{"compound": "Ca3Al2O6", "space_group": "I4/mmm", "method": "DFT-HSE06", "computed lowest direct bandgap [eV]": 4.407, "hole conductivity effective mass (directional harmonic mean) [m0]": 1.001}
{"compound": "C18H16O2", "space_group": "P2_1/c", "method": "rVV10", "remark": "doubtful: the cell isn't fully relaxed", "computed lowest direct bandgap [eV]": 2.680}
{"compound": "Ga2Al5Sb7", "space_group": "R3m", "method": "DFT-HSE06", "computed lowest direct bandgap [eV]": 1.293}
{"compound": "chalcopyrite MgSiAs2", "system": "+0.75% shear, axes [100] and [001]", "method": "GW (G₀W₀@r2SCAN)", "computed lowest direct bandgap [eV]": 1.885, "median photon energy of the optical transitions [eV]": 4.934, "expt.": "unstrained MgSiAs2 (I-42d): band gap = 1.83 eV"}
{"compound": "2H delafossite AgAlO2", "system": "+2.4% shear, axes [11-20] and [1-100]", "method": "DFT-HSE06", "computed lowest direct bandgap [eV]": 4.176, "energy difference ΔE with respect to the unstrained lattice [meV/atom]": 2.314, "τ [GPa]": 2.645}
{"compound": "CS2", "space_group": "P4_2/mnm", "method": "DD-RSH-CAM", "computed lowest direct bandgap [eV]": 5.879}
{"compound": "Cd2Hg2ZnSe5", "space_group": "I-4m2", "method": "DFT-HSE06", "computed lowest direct bandgap [eV]": 0.784}
{"compound": "Sr2MgGa2As4", "space_group": "C2/m", "method": "DFT-HSE06", "remark": "doubtful", "computed lowest direct bandgap [eV]": 0.725}
{"compound": "Ga2Al4N3P3", "space_group": "Cm", "system": "+2% biaxial strain in the (100) plane", "method": "AM05", "computed lowest direct bandgap [eV]": 0.410}
{"compound": "LiTaO3", "space_group": "R-3c", "system": "+6.75% shear, axes [0001] and [1-100]", "method": "evGW0@r2SCAN", "computed lowest direct bandgap [eV]": 4.873, "expt.": "unstrained LiTaO3 (R3c): smallest direct gap = 4.9 eV (298 K)"}
{"compound": "KBaSb", "space_group": "P-62m", "method": "N12", "computed lowest direct bandgap [eV]": 0.399}
{"compound": "H2Zn2O3", "space_group": "P-3m1", "method": "DSH", "computed lowest direct bandgap [eV]": 4.602}
{"compound": "CaB2O4", "space_group": "Cccm", "method": "DFT-PBEsol", "computed lowest direct bandgap [eV]": 5.620}
{"compound": "hexagonal InGaO3", "system": "+1.5% shear, axes [1-100] and [0001]", "method": "DFT-HSE06", "computed lowest direct bandgap [eV]": 3.523, "energy difference ΔE with respect to the unstrained lattice [meV/atom]": 0.847, "τ [GPa]": 1.523, "expt.": "unstrained InGaO3 (β-Ga2O3 type, C2/m): band gap = 3.3 eV (approximate)"}
{"compound": "Pb4ZnSe3Te2", "space_group": "R-3m", "method": "DFT-HSE06", "computed lowest direct bandgap [eV]": 0.865, "hole conductivity effective mass (directional harmonic mean) [m0]": 0.159}
{"compound": "InGa5P2As4", "space_group": "Pm", "system": "(001)-plane biaxial strain: +2.4%, cell clamped out of plane", "method": "DFT-HSE06", "computed lowest direct bandgap [eV]": 0.968, "hole conductivity effective mass (directional harmonic mean) [m0]": 0.139, "energy difference ΔE with respect to the unstrained lattice [meV/atom]": 14.34, "mean biaxial stress (tension positive) [GPa]": 3.949}
{"compound": "BaSrTi2Sn4O12", "space_group": "I4mm", "system": "(001)-plane biaxial strain: +2%, cell clamped out of plane", "method": "DFT-HSE06", "computed lowest direct bandgap [eV]": 3.113}
{"compound": "C14H24Si2", "space_group": "C2/m", "system": "at a pressure of 1.5 GPa", "method": "non-SCC DFTB+LJ (tight binding)", "computed lowest direct bandgap [eV]": 5.500}
{"compound": "Pb4Sn4SeTe7", "space_group": "R3m", "system": "at a pressure of 3 GPa", "method": "rSCAN", "computed lowest direct bandgap [eV]": 0.348}
{"compound": "Mg2Hg2SSe3", "space_group": "R3m", "method": "DFT-HSE06", "computed lowest direct bandgap [eV]": 0.941}
{"compound": "SrNb2O6", "space_group": "P-31m", "system": "(0001)-plane biaxial strain: -2.4%, cell clamped out of plane", "method": "vdW-DF3-opt1", "computed lowest direct bandgap [eV]": 3.896, "expt.": "unstrained SrNb2O6 (P21/c): band gap = 4.18 eV (powder, UV-vis diffuse reflectance absorption edge)"}
{"compound": "WMoS3Se", "system": "sheet, -1% uniaxial strain in its plane, at right angles to a shortest lattice vector", "method": "DFT-r2SCAN", "computed lowest direct bandgap [eV]": 1.749}
{"compound": "Li4Sr4Bi3Sb", "space_group": "I4mm", "system": "uniaxial strain ∥ [100]: +1.5%", "method": "DFT-HSE06", "computed lowest direct bandgap [eV]": 1.200, "hole conductivity effective mass (directional harmonic mean) [m0]": 0.210, "energy difference ΔE with respect to the unstrained lattice [meV/atom]": 1.139, "σ (uniaxial, tension positive) [GPa]": 0.827}
{"compound": "Rb2CaSe2O8", "space_group": "R-3m", "system": "-2.25% biaxial strain in the (0001) plane, other dimensions held", "method": "DFT-HSE06", "computed lowest direct bandgap [eV]": 6.123, "energy difference ΔE with respect to the unstrained lattice [meV/atom]": 6.120, "mean biaxial stress (tension positive) [GPa]": -2.548}
{"compound": "Fr3KBr4", "space_group": "Cmmm", "system": "uniaxial strain ∥ [010]: -1.5%", "method": "DFT-HSE06", "computed lowest direct bandgap [eV]": 4.947, "energy difference ΔE with respect to the unstrained lattice [meV/atom]": 0.961, "σ (uniaxial, tension positive) [GPa]": -0.407}
{"compound": "InGa2Al3N6", "space_group": "Amm2", "method": "DFT-r2SCAN", "computed lowest direct bandgap [eV]": 2.022}
{"compound": "Si3As4", "space_group": "P-43m", "system": "uniaxial strain ∥ [111]: -4.5%", "method": "PBE0", "computed lowest direct bandgap [eV]": 1.326}
{"compound": "CdGaAlSe3Te", "space_group": "P1", "method": "DFT-HSE06", "computed lowest direct bandgap [eV]": 2.544, "Voigt–Reuss–Hill shear modulus [GPa]": 19.39, "Poisson's ratio νH in the Hill approximation": 0.310, "polycrystalline P-wave velocity [km/s]": 3.795, "vt (polycrystal) [km/s]": 1.992, "θD from the mean sound velocity [K]": 218.8}
{"compound": "ZrS2", "space_group": "P6_3mc", "method": "rVV10", "computed lowest direct bandgap [eV]": 1.434}
{"compound": "Mg4CdHgSe6", "space_group": "P1", "method": "B3LYP", "computed lowest direct bandgap [eV]": 2.680}
{"compound": "KNaSr2Cl6", "space_group": "R3", "system": "-2.4% biaxial strain in the (10-10) plane, other dimensions held", "method": "LC-ωPBE", "computed lowest direct bandgap [eV]": 12.13}
{"compound": "MgCd4Zn3S8", "space_group": "P3m1", "system": "uniaxial strain ∥ [0001]: +0.8%", "method": "DFT-HSE06", "computed lowest direct bandgap [eV]": 2.340}